Simulation summary

- Co2Pd6Ni (Fmmm): DFT-PBEsol net moment 0.75 μB/atom
- SnPb$_2$MgS$_4$ (C2/m): LC-ωPBE (remark: doubtful: the step to a band edge, which was taken from another method's bands, may not hold here) calculated band gap 4.55 eV
- Ag$_2$InSb (P2$_1$/m): DFT-PBEsol calculated band gap 0.00 eV
- AgCsBr$_2$ (P4/nmm): PET-OMAD-S (machine-learned potential) energy of formation -1.17 eV/atom
- Rh4CoSi2 (R-3m), spins parallel: r²SCAN+SOC largest spin moment on one atom 2.127 μB, largest orbital moment on one atom, in size 0.125 μB
- CoRhSr$_2$N (P4/mmm): DFT (r2SCAN) transverse speed of sound in a polycrystal 2.581 km/s, elastic Debye temperature 306.0 K
- Al$_6$N$_5$Sb (R3): hybrid DFT (HSE06) energy of formation -0.91 eV/atom
- PbSrSe$_2$ (P4/mmm): DFT (r2SCAN) density 6.215 g/cm³, mean distance to the nearest neighbour 3.113 Å, lattice constant a 4.402 Å, lattice constant c 6.242 Å, mean distance from the Pb site to its 6 nearest neighbours 3.116 Å
- Bi$_2$InAu$_2$ (P6$_3$/mmc), at p = 8 GPa: DFT-PBEsol volume 23.6 Å³/atom
- MgCs$_2$ClI$_3$ (Immm): PET-OMat-S (machine-learned potential) (remark: without LO-TO splitting) top optical phonon 173 cm-1
- ordered Zn$_{0.2}$Hg$_{0.8}$S (P3m1): DFT-PBEsol volume 24.2 Å³/atom
- NbPd2 (Immm), at 9 GPa: HSE12s volume 14.8 Å³/atom
- InMnNb (P6$_3$/mmc): DFT (LDA) (remark: without LO-TO splitting) top optical phonon 248 cm-1
- Ti3MoPb2 (Cmmm): hybrid DFT (HSE06) lowest optical phonon at the zone centre (negative if imaginary) 86.20 cm⁻¹
- Nb2Mo5 (I4/mmm): r²SCAN+SOC density of states within about 0.2 eV of the Fermi level 0.506 states/eV per atom
- SbSe$_2$ (C2/m), in the AsSe$_2$ lattice: HSE06+D3 (remark: doubtful: the cell's symmetry or starting geometry may have kept it from a lower structure) calculated smallest direct gap 1.495 eV
- φ-In$_2$Ag (I4/mcm): PET-MAD-S 1.6 (machine-learned potential) volume 22.5 Å³/atom; vs measured: volume = 22.17 Å³/atom (diffraction)
- Al$_3$Ru$_2$ (I4/mmm): r²SCAN+SOC density of states within about 0.2 eV of the Fermi level 0.236 states/eV per atom
- CuSr$_2$O$_3$ (Immm), -1.5% equibiaxial strain in (100): DFT (r2SCAN) volume 14.3 Å³/atom; vs measured: unstrained CuSr2O3 (Immm): volume = 14.54 Å³/atom (diffraction)
- Sn$_2$AuCuCa (P1): r²SCAN+D3(BJ) density of states within about 0.4 eV of the Fermi level 0.366 states/eV per atom
- PbH2S2 (P-3m1): r²SCAN+rVV10+SOC volume 20.7 Å³/atom
- Ag7Ni2 (Fmmm): EAM (force field) bulk modulus 115 GPa
- AlNiCo$_2$ (P4/mmm): HSEsol (remark: without LO-TO splitting) top optical phonon 348 cm-1
- MnRbP (P4/nmm): DFT (LDA) net moment 0.00 μB/atom